formula  symmetry  functional  atomic volume [Å³ per atom]  experiment
orthorhombic O5Ta2  Pmm2, orthorhombic  PET-MAD-S 1.6 (machine-learned potential)  12  O5Ta2 (Pmmm): volume = 12.73 Å³/atom (diffraction)